According to r2SCAN+U, Cu2O4Th (space group I41/a) has a G of 63 GPa and a Young's modulus of 169 GPa. At the r2SCAN level, MnFe5 (space group P6/mmm) shows a G of 40 GPa and a Young's modulus of 109 GPa. At the r2SCAN+U level, Mn4O12Se3Te (space group Pm) shows a G of 42 GPa and a Young's modulus of 108 GPa. At the r2SCAN level, Be8MnPd7 (space group Pm-3m) shows a G of 72.6 GPa and a Young's modulus of 191 GPa. At the r2SCAN level, Fe3Ga5O12 (space group P-3m1) shows a G of 75 GPa and a Young's modulus of 201 GPa. According to r2SCAN, Al2AsP (space group I-42d) has a G of 48 GPa and a Young's modulus of 121 GPa. According to r2SCAN, Cu2Hf (space group I4/mmm) (without spin polarization) has a G of 46.5 GPa and a Young's modulus of 126 GPa. At the r2SCAN level, V9TlSn2 (space group P-3c1) shows a G of 67 GPa and a Young's modulus of 169 GPa. According to r2SCAN, δ-molybdenum monocarbide has a G of 162 GPa and a Young's modulus of 422 GPa. According to r2SCAN, CrO4Ti (space group P21/c) has a G of 117.8 GPa and a Young's modulus of 305 GPa. According to r2SCAN, RuIr2O6 (space group P42/mnm) has a G of 109 GPa and a Young's modulus of 290 GPa. At the PBEsol level, zinc blende manganese mononitride shows a G of 33 GPa and a Young's modulus of 95 GPa. According to r2SCAN, Co2Pd3Zn4 (space group P4/nmm) has a G of 58 GPa and a Young's modulus of 155 GPa. At the r2SCAN+U+rVV10 level, CdGeMnO4 (space group Pnma) shows a G of 42 GPa and a Young's modulus of 114 GPa. According to r2SCAN, Pt3Si (space group Pnma) has a G of 49 GPa and a Young's modulus of 136 GPa. According to r2SCAN, N4Nb3Ta (space group P-6) has a G of 183 GPa and a Young's modulus of 458 GPa. At the r2SCAN level, C11b niobium disilicide shows a G of 140 GPa and a Young's modulus of 334 GPa. As measured, NbSi2 (P6222) has a shear modulus of 153.2 GPa (single crystal, resonant ultrasound spectroscopy) and a Young's modulus of 362.8 GPa (single crystal, resonant ultrasound spectroscopy). According to r2SCAN+U+rVV10, CaCu3O4 (space group P4/mmm) has a G of 49 GPa and a Young's modulus of 128 GPa. At the r2SCAN level, GeMn3Ta2 (space group P-3m1) shows a G of 124 GPa and a Young's modulus of 317 GPa. According to r2SCAN, Mn4NbW (space group P63mc) has a G of 110 GPa and a Young's modulus of 253 GPa. According to r2SCAN, Ba2KMoNb2O9 (space group Cmcm) has a G of 107 GPa and a Young's modulus of 267 GPa. At the r2SCAN level, Al4Pt7Y (space group I4/mmm) shows a G of 47 GPa and a Young's modulus of 130 GPa. According to r2SCAN, Mn7Ta2Zr4 (space group R-3m) has a G of 82 GPa and a Young's modulus of 193 GPa. At the r2SCAN+rVV10 level, F8FeMnXe (space group P2/m) shows a G of 11 GPa and a Young's modulus of 28 GPa.